Within r2SCAN, cubic intermetallic Y$_4$Pt$_3$ (I$\bar{4}$3d) is found to have a formation enthalpy of -1.16 eV per atom.
Within r2SCAN, L12 TiPd$_3$ (Pm$\bar{3}$m) is found to have a formation enthalpy of -0.64 eV per atom. When TiPd3 (P63/mmc) is measured, the formation enthalpy is -260 kJ/mol.
trigonal calcium metatantalate (P$\bar{3}$) was studied in r2SCAN, where its formation enthalpy equals -3.24 eV per atom.
Within r2SCAN, hexagonal intermetallic CaZnIn (P6$_3$/mmc) is found to have a formation enthalpy of -0.45 eV per atom.